{"formula": "hexagonal TiMoSe₄", "sg": "P6̄m2, No. 187", "case": "In replacing Mo (In_Mo), 1 out of 4", "xc": "PBE+D3(BJ)", "substitution energy E_sub [eV]": 3.93}
{"formula": "tetragonal Ti₃Pd₅", "sg": "P4/mmm, No. 123", "case": "(110)-oriented surface, 11.7 Å thick layer", "xc": "MEAM (force field)", "surface energy γ [J/m²]": 2.01}
{"formula": "body-centered tetragonal In", "case": "(001)-oriented surface, 6.8 Å thick layer", "experiment": "In (tetragonal, I4/mmm): work function 4.12 eV", "xc": "LDA", "remark": "doubtful", "vacuum work function [eV]": 4.35}
{"formula": "orthorhombic Ta₃B₄", "sg": "Immm, No. 71", "experiment": "a = 3.133 Å (on the paper's own axes)", "xc": "r²SCAN", "lattice parameter a [Å]": 3.134, "cell length b [Å]": 3.285, "lattice constant c [Å]": 14.01}
{"formula": "PtFeCo6", "sg": "Fm-3m", "xc": "EAM (force field)", "incompressibility [GPa]": 177}
{"formula": "coesite (SiO₂)", "sg": "C2/c, No. 15", "case": "B replacing Si (B_Si) (site 2 of 2), 1 out of 8", "xc": "SevenNet-l3i5 (machine-learned potential)", "substitution energy E_sub [eV]": 4.05}
{"formula": "rhombohedral NaLaO₂", "sg": "R3̄m, No. 166", "xc": "GGA-PBEsol", "lattice parameter a [Å]": 3.648, "lattice constant c [Å]": 16.58, "volumetric mass density [g/cm3]": 5.053, "mean NN distance [Å]": 2.474, "separation of the closest pair of atoms [Å]": 2.425}
{"formula": "novgorodovaite (CaCH₂O₃Cl)", "case": "Sc replacing Ca (Sc_Ca), 1 out of 4", "xc": "r²SCAN", "lattice parameter a [Å]": 9.628, "cell length b [Å]": 7.207, "lattice constant c [Å]": 6.873, "average bond length at the dopant site (6 nearest neighbors) [Å]": 2.301, "relative change in volume per atom [%]": -3.535}
{"formula": "Sb₂SeTe₂", "case": "neutral Te-site vacancy (V_Te) in a sheet, 35-atom host supercell", "xc": "LAK", "remark": "doubtful", "VBM depth below vacuum [eV]": 4.51}
{"formula": "hexagonal WTiSe₄", "sg": "P6̄m2, No. 187", "case": "neutral Se-site vacancy (V_Se) (next to 3 W), 24-atom host supercell", "xc": "GGA-PBEsol", "density of electronic states g(E) within roughly 0.4 eV on either side of the Fermi level [states/eV per atom]": 0.412}
{"formula": "tetragonal Sr₂HfRuO₆", "sg": "I4/m, No. 87", "case": "K replacing Sr (K_Sr), 1 out of 6", "xc": "r²SCAN", "remark": "doubtful: it includes the strain energy of another functional's geometry", "substitution energy E_sub [eV]": 2.71}
{"formula": "monoclinic HfSSe", "sg": "C2/m, No. 12", "xc": "PBE+D3(BJ)", "mean interlayer spacing ⟨d⟩ [Å]": 5.978}
{"formula": "orthorhombic GaAl₄P₃As₂", "sg": "Imm2, No. 44", "case": "(100)-oriented surface, 4.0 Å thick layer", "xc": "HSE06@PBE", "CBM depth below vacuum [eV]": 3.44}
{"formula": "InB2Al3N6", "sg": "P1", "xc": "SCAN", "remark": "doubtful: the cells may differ in a second way, such as a distortion that only some of them made, so their differences needn't come from the stated change", "mh* (harmonic average over directions) [m_0]": 1.614}
{"formula": "orthorhombic SrCaFe₄As₄", "sg": "Cmmm, No. 65", "xc": "MACE-MPA-0 (machine-learned potential)", "G_VRH [GPa]": 38.00, "aggregate Young's modulus Y (VRH) [GPa]": 98.52, "frequency of the highest optical mode at Γ in the computed cell [cm^-1]": 272.8, "E_mix (ref. SrFe₂As₂ and CaFe₂As₂, both I4/mmm) [meV per atom]": 11.18, "Poisson's ratio (Voigt–Reuss–Hill average)": 0.296, "polycrystalline longitudinal elastic wave velocity vl [km s⁻¹]": 4.598}
{"formula": "monoclinic SbAs₂P", "sg": "Pm, No. 6", "xc": "PW91", "mean atomic volume [Å^3/atom]": 24.9}
{"formula": "trigonal SrAlSnH", "sg": "P3m1, No. 156", "xc": "r²SCAN", "lattice parameter a [Å]": 4.494, "lattice constant c [Å]": 5.117}
{"formula": "Hf2CO", "sg": "R-3m", "xc": "GGA-PBEsol", "elastic stiffness constant C13 [GPa]": 145.8, "elastic stiffness constant C33 [GPa]": 345.4, "elastic stiffness constant C44 [GPa]": 131.7, "Poisson's ratio (Voigt–Reuss–Hill average)": 0.271, "polycrystalline longitudinal elastic wave velocity vl [km s⁻¹]": 5.382, "shear sound speed (polycrystalline) [km s⁻¹]": 3.017}
{"formula": "monoclinic Al₅Cu₂Ni₃", "sg": "C2/m, No. 12", "xc": "SevenNet-0 (machine-learned potential)", "G_VRH [GPa]": 37.44, "aggregate Young's modulus Y (VRH) [GPa]": 102.1, "frequency of the highest optical mode at Γ in the computed cell [cm^-1]": 343.9, "E_mix (ref. AlCu and AlNi, both C2/m) [meV per atom]": -21.71, "Poisson's ratio (Voigt–Reuss–Hill average)": 0.363, "polycrystalline longitudinal elastic wave velocity vl [km s⁻¹]": 5.636}
{"formula": "rutile GeO₂", "sg": "P4₂/mnm, No. 136", "case": "neutral Ge-site vacancy (V_Ge), 24-atom host supercell", "xc": "PBEsol+D3(BJ)", "remark": "doubtful: the moment doesn't fit the electron count, so bands are partly filled on this k-mesh", "total spin magnetic moment of the cell [Bohr magnetons]": 3.757, "largest local spin magnetic moment μ_spin [Bohr magnetons]": 0.359}
{"formula": "AuCu I", "case": "(110)-oriented surface, 8.0 Å thick layer", "xc": "GGA-PBEsol", "density of electronic states g(E) within roughly 0.2 eV on either side of the Fermi level [states/eV per atom]": 0.281}
{"formula": "WC-type VN", "case": "C replacing N (C_N), 5.56% C substitution", "xc": "SCAN", "remark": "doubtful", "density of electronic states g(E) within roughly 0.4 eV on either side of the Fermi level [states/eV per atom]": 0.236}
{"formula": "MnCoF₄", "case": "(100) thin film, film thickness ca. 10 Å, Miller indices {110} in the underlying tetragonal lattice, Br substitution at the outermost F positions", "xc": "GGA-PBEsol", "density of electronic states g(E) within roughly 0.2 eV on either side of the Fermi level [states/eV per atom]": 0.439, "electron spin polarization in an energy window around EF [%]": -44.21, "largest local spin magnetic moment μ_spin [Bohr magnetons]": 4.150}
{"formula": "cubic Na₂Te", "sg": "Fm3̄m, No. 225", "case": "(110)-oriented surface, 12.9 Å thick layer", "xc": "revPBE+D3(BJ)", "calculated smallest valence-to-conduction band gap at the same k-point [eV]": 2.209}